With r²SCAN+D3(BJ), we obtain for α-MgCl2 a lattice constant a of 3.608 Å, a lattice constant c of 17.42 Å, a density of 2.415 g/cm³ and a mean distance to the nearest neighbour of 2.491 Å. When MgCl2 (R-3m) is measured, a = 3.632, c = 17.795 Å (chloromagnesite, 298 K, X-ray diffraction) and the density is 2.333 g/cm³ (chloromagnesite, X-ray).
With r2SCAN, we obtain for Al1 Pt3 (No. 221) a lattice constant a of 3.889 Å, a density of 17.28 g/cm³, a mean distance to the nearest neighbour of 2.750 Å, a shortest distance from Pt to its first shell of neighbours of 2.750 Å and a longest distance from Pt to its first shell of neighbours of 2.750 Å. Measurements on it find a = 3.877 Å (L1_2). Measurements on Al1 Pt3 (phase not stated) find a density of 17.453 g/cm³ (X-ray).
Calculations on Cd2 Hg4 S1 Te5 (No. 156) with r2SCAN yield a lattice constant a of 4.574 Å, a lattice constant c of 22.36 Å, a density of 6.957 g/cm³ and a mean distance to the nearest neighbour of 2.768 Å.
With r2SCAN, we obtain for Ru5 Si4 Ta1 (No. 123) (at 8 GPa) a lattice constant a of 2.886 Å, a lattice constant c of 15.17 Å, a density of 10.49 g/cm³, a mean distance to the nearest neighbour of 2.494 Å, a shortest distance from Si to its first shell of neighbours of 2.437 Å and a longest distance from Si to its first shell of neighbours of 2.547 Å.
Calculations on ordered PbSe0.5Te0.5 (No. 25) with r2SCAN yield a lattice constant a of 4.493 Å, a lattice constant b of 6.357 Å, a lattice constant c of 4.591 Å, a density of 7.863 g/cm³, a mean distance to the nearest neighbour of 3.065 Å and a mean distance from Pb to its 6 nearest neighbours of 3.207 Å.
Calculations on beta-RuP4 (No. 2) with HSE06 yield a lattice constant a of 4.705 Å, a lattice constant b of 7.139 Å, a lattice constant c of 7.507 Å, a density of 4.861 g/cm³, a mean distance to the nearest neighbour of 2.203 Å and a mean distance from P to its 4 nearest neighbours of 2.268 Å. When it is measured, a = 4.713 Å (diffraction, on the paper's own axes) and the density is 4.84 g/cm³ (h (triclinic), 298 K, X-ray density).
With r2SCAN, we obtain for V5Pt (Cmmm) a lattice constant a of 4.327 Å, a lattice constant b of 12.32 Å, a lattice constant c of 3.027 Å, a density of 9.254 g/cm³ and a mean distance to the nearest neighbour of 2.521 Å.
Calculations on Al2 As3 P1 Sr3 (No. 5) (+1.2% [100] uniaxial strain) with HSE06 yield a lattice constant a of 13.66 Å, a lattice constant b of 10.38 Å, a lattice constant c of 6.750 Å, a density of 3.974 g/cm³, a mean distance to the nearest neighbour of 2.647 Å and a shortest distance from As to its first shell of neighbours of 2.467 Å.
Calculations on Au3 Cl3 Cs3 K1 Rb2 (No. 8) with r2SCAN yield a lattice constant a of 8.378 Å, a lattice constant b of 14.51 Å, a lattice constant c of 8.600 Å, a density of 4.388 g/cm³, a mean distance to the nearest neighbour of 3.349 Å and a β of the conventional cell of 109.0 °.
Calculations on Fe2 Si1 (No. 164) ((0001) plane strained biaxially by -0.5%) with PBEsol yield a lattice constant a of 3.864 Å, a lattice constant c of 4.791 Å, a density of 7.494 g/cm³, a mean distance to the nearest neighbour of 2.352 Å, a shortest distance from Fe to its first shell of neighbours of 2.334 Å and a longest distance from Fe to its first shell of neighbours of 2.407 Å. When unstrained Fe2 Si1 (hexagonal, P-3m1) is measured, a = 4.05, c = 5.09 Å. When unstrained Fe2 Si1 (phase not stated) is measured, the density is 7 g/cm³.
With r2SCAN, we obtain for Al1 Ga3 In2 N6 (No. 156) a lattice constant a of 3.280 Å, a lattice constant c of 16.18 Å, a density of 6.057 g/cm³ and a mean distance to the nearest neighbour of 1.957 Å.
With r²SCAN+D3(BJ), we obtain for ordered Hf3Te0.5Se1.5 (No. 38) ((001) plane strained biaxially by +1.5%) a lattice constant a of 5.122 Å, a lattice constant b of 5.121 Å, a lattice constant c of 17.13 Å, a density of 10.61 g/cm³, a mean distance to the nearest neighbour of 2.776 Å and a shortest distance from Te to its first shell of neighbours of 2.898 Å.
Calculations on K1 Lu2 Nb1 O6 (No. 12) with r2SCAN yield a lattice constant a of 12.13 Å, a lattice constant b of 5.489 Å, a lattice constant c of 8.372 Å, a density of 7.155 g/cm³, a mean distance to the nearest neighbour of 2.066 Å and a β of the conventional cell of 105.7 °.
Calculations on Ba2PbF6 (Immm) with HSE06 yield a lattice constant a of 4.337 Å, a lattice constant b of 6.121 Å, a lattice constant c of 12.96 Å, a density of 5.752 g/cm³, a mean distance to the nearest neighbour of 2.613 Å and a shortest distance from Pb to its first shell of neighbours of 2.588 Å.
With r2SCAN, we obtain for RuCu8 (I4/mmm) a lattice constant a of 7.651 Å, a lattice constant c of 3.616 Å, a density of 9.561 g/cm³, a mean distance to the nearest neighbour of 2.521 Å, a shortest distance from Ru to its first shell of neighbours of 2.568 Å and a longest distance from Ru to its first shell of neighbours of 2.574 Å.
Calculations on Sc2SeS (R3m) with r2SCAN yield a lattice constant a of 3.685 Å, a lattice constant c of 19.40 Å, a density of 4.388 g/cm³, a mean distance to the nearest neighbour of 2.609 Å and a shortest distance from Sc to another atom of 2.541 Å.
With HSE06+D3, we obtain for Hf2 S3 Se3 Zr1 (No. 156) (at 2 GPa) a lattice constant a of 3.654 Å, a lattice constant c of 17.64 Å, a density of 6.361 g/cm³, a mean distance to the nearest neighbour of 2.584 Å, a shortest distance from Hf to its first shell of neighbours of 2.536 Å and a longest distance from Hf to its first shell of neighbours of 2.636 Å.
Calculations on Co2 Cs1 P2 (No. 139) with PBEsol yield a lattice constant a of 3.640 Å, a lattice constant c of 14.29 Å, a density of 5.487 g/cm³ and a mean distance to the nearest neighbour of 2.442 Å.
With r²SCAN+D3(BJ), we obtain for AlBr2I (P-1) a lattice constant a of 7.317 Å, a lattice constant b of 7.418 Å, a lattice constant c of 7.557 Å, a density of 3.456 g/cm³, a mean distance to the nearest neighbour of 2.347 Å and a shortest distance from I to its first shell of neighbours of 2.474 Å.
With r2SCAN, we obtain for Ge1 O8 Si2 Sn1 (No. 71) a lattice constant a of 5.725 Å, a lattice constant b of 6.131 Å, a lattice constant c of 6.296 Å, a density of 5.644 g/cm³ and a mean distance to the nearest neighbour of 1.820 Å.
With r2SCAN, we obtain for LaCuO3 (R-3c) (+2.4% uniaxial strain along [0001]) a lattice constant a of 5.446 Å, a lattice constant c of 13.49 Å, a density of 7.201 g/cm³, a mean distance to the nearest neighbour of 2.054 Å, a shortest distance from Cu to its first shell of neighbours of 1.948 Å and a longest distance from Cu to its first shell of neighbours of 1.948 Å. When unstrained LaCuO3 (trigonal, R-3c) is measured, a = 5.499, c = 13.217 Å.
Calculations on sphalerite (ZnS) ((111) plane strained biaxially by +0.5%) with r2SCAN yield a lattice constant a of 5.399 Å, a density of 4.113 g/cm³, a mean distance to the nearest neighbour of 2.335 Å, a shortest distance from S to its first shell of neighbours of 2.335 Å, a longest distance from S to its first shell of neighbours of 2.339 Å and a strain normal to the (111) plane of -0.337 %. In experiments on unstrained ZnS (cubic, F-43m), a = 5.41 Å (300 K). In experiments on unstrained ZnS (sphalerite, F-43m), the density is 4 g/cm³ (natural, 1.18 wt% Fe).
With r2SCAN, we obtain for LiNbO3-type ZnTiO3 (No. 161) ((0001) plane strained biaxially by +1.5%) a lattice constant a of 5.159 Å, a lattice constant c of 13.57 Å, a density of 5.135 g/cm³, a mean distance to the nearest neighbour of 1.899 Å, a shortest distance from Ti to its first shell of neighbours of 1.866 Å and a longest distance from Ti to its first shell of neighbours of 1.866 Å. In experiments on unstrained ZnTiO3 (R3c), a = 5.095, c = 13.718 Å (powder X-ray diffraction). In experiments on unstrained ZnTiO3 (R-3), the density is 5.12 g/cm³ (298 K).
With r2SCAN, we obtain for C4 Ge1 Si3 Sn2 (No. 156) (+0.5% [11-20] uniaxial strain) a lattice constant a of 3.420 Å, a lattice constant c of 14.32 Å, a density of 5.050 g/cm³, a mean distance to the nearest neighbour of 2.025 Å, a shortest distance from Ge to its first shell of neighbours of 2.262 Å and a longest distance from Ge to its first shell of neighbours of 2.366 Å.